Computed values

Compound	Space group	Theory	Theoretical E_g [eV]	measured
MgZn₂O₃ (magnesium zinc oxide)	Immm, No. 71	DFT-HSE06	3.49	MgZn2O3 (alloy, P63mc): band gap = 3.99 eV (film, optical transmission)